compound  symmetry  theory  remark  result  observed
Ba3BiAs4  No. 71  GGA-PBEsol  -  average volume per atom 32.7 Å³/atom  -
wurtzite aluminium antimonide  No. 186  PET-OMat-S (machine-learned potential)  -  bulk modulus 47 GPa  AlSb (F-43m): bulk modulus = 59.2 GPa (298 K, adiabatic)
antiperovskite Fe3CuN  -  PET-OMat-S (machine-learned potential)  -  polycrystalline longitudinal elastic wave velocity v_l 4.568 km s⁻¹; transverse wave speed c_T in a polycrystalline solid 2.411 km s⁻¹; Debye temperature Θ_D from the average sound velocity 362.3 K  -
α-quartz silicon(IV) oxide  -  r2SCAN+D3(BJ)-ATM  without LO-TO splitting  highest-frequency Γ mode without LO–TO splitting 1161 1/cm  highest zone-centre phonon = 1157 cm⁻¹ (1.5 K, infrared reflectivity fit)